DFT results

PV$_{3}$ (Pm-3n, No. 223) / PBEsol+DMFT / highest long-lived on-site d-electron moment in the paramagnetic (PM) phase: 0.120 Bohr magnetons / maximum instantaneous local moment of a d shell: 1.833 Bohr magnetons / quasiparticle mass enhancement: 1.236
Mg3CdZn2O6 (P3m1) / PET-MAD-S 1.6+D3(BJ) (machine-learned potential) / cell volume per atom: 12.3 Å³/atom
ReSeS (P2/m) / SCAN+rVV10 / near-Fermi-level density of states (DOS, window half-width ≈ 0.4 eV): 0.325 states/eV per atom
GeO$_{8}$SiZr$_{2}$ (I-4m2, No. 119), ε$_{biax}$ = +1% in the (110) plane / GW (G₀W₀@HSE06) / calculated minimum direct band gap: 7.564 eV
O$_{2}$Sc (P-1, No. 2) / WC / near-Fermi-level density of states (DOS, window half-width ≈ 0.2 eV): 0.321 states/eV per atom
CdO$_{5}$SiSn (C2/c, No. 15) / r²SCAN+D3(BJ)-ATM (remark: without LO-TO splitting) / highest phonon wavenumber at q = 0 (without LO–TO splitting): 963 cm⁻¹
AuCuHgSnS4 (I-4) / SCAN+rVV10 / cell volume per atom: 22.2 Å³/atom
MgSTe$_{4}$Zn$_{4}$ (I-4, No. 82) / rMGGAC / calculated minimum direct band gap: 2.842 eV
AgCdKS$_{2}$ (P2/c, No. 13) / DFT (PBEsol) / effective mass of electrons: 0.50 m₀
AlGaInP$_{3}$ (Pmm2, No. 25), in the InGaAlAs$_{3}$ lattice / HISS / calculated electronic band gap: 2.07 eV
CNTi$_{2}$ (Cmc2$_{1}$, No. 36) / PET-OMAD-S (machine-learned potential) / cell volume per atom: 9.9 Å³/atom
C2F6O3 (P-1), at 6 GPa / r²SCAN+D3(BJ) / unit-cell parameter a: 4.386 angstrom / lattice parameter b: 6.847 angstrom / unit-cell edge length c: 7.159 angstrom / density ρ: 2.940 g cm⁻³ / nearest-neighbor distance averaged over all atoms: 1.340 angstrom / min. O–1NN distance: 1.382 angstrom
FeSi-type RuSi (P2$_{1}$3, No. 198), ε$_{biax}$ = -3% in the (111) plane / PBE0 (remark: doubtful) / calculated electronic band gap: 1.24 eV [measured: unstrained RuSi (P213): band gap 0.26 eV (electrical transport)]
SrAg2PbCl6 (R-3), +0.75% uniaxial strain along [1-100] / DFT (PBEsol) / cell volume per atom: 28.3 Å³/atom
Sr5CaAg4Zn2 (C2/m) / r²SCAN+D3(BJ) / formation energy per atom: -0.19 eV per atom
Hf$_{2}$NbS$_{12}$V$_{5}$ (P1, No. 1), ε$_{biax}$ = +2.4% in the (001) plane / MACE-MPA-0 (machine-learned potential) / cell volume per atom: 20.3 Å³/atom
TaSbO5 (P4/n) / optB88-vdW / cell volume per atom: 13.5 Å³/atom
IrRhTaZn (I-4m2, No. 119) / hybrid DFT (HSE06) / elastic stiffness coefficient c$_{13}$: 219.1 GPa / elastic stiffness coefficient c$_{33}$: 372.4 GPa / elastic stiffness coefficient c$_{44}$: 137.5 GPa / ν (Hill average): 0.314 / polycrystalline longitudinal elastic wave velocity v$_{l}$: 5.132 km s⁻¹ / polycrystalline transverse sound velocity: 2.673 km s⁻¹
RbRaF6 (Pm-3) / DFT (PBEsol) / formation energy per atom: -1.96 eV per atom
La$_{3}$Se$_{6}$Y (P3m1, No. 156) / MACE-MPA-0 (machine-learned potential) (remark: without LO-TO splitting) / highest phonon wavenumber at q = 0 (without LO–TO splitting): 177 cm⁻¹
CaLaZn$_{4}$ (Imm2, No. 44) / DFT (r2SCAN) / lowest optical phonon frequency at Γ (imaginary shown as negative): 62.86 cm⁻¹
CsAlC2O6 (R-3) / PBEsol+D3(BJ) / calculated electronic band gap: 4.60 eV
MgB2GeN4 (I-42m) / GW (G₀W₀@HSE06) / calculated electronic band gap: 4.88 eV
TiAl3-type InPd$_{3}$, (110) biaxial strain, ε$_{∥}$ = +2%, ε$_{⊥}$ = 0 / DFT (PBEsol) / calculated electronic band gap: 0.00 eV